Benchmark for Cu3B2O6 (P-1)

Band gap: calculated: r2SCAN+U+rVV10 1.65 eV | lab: 2.16 eV
Volume: calculated: r2SCAN+U+rVV10 9.93 Å³/atom | lab: 10.25 Å³/atom (diffraction)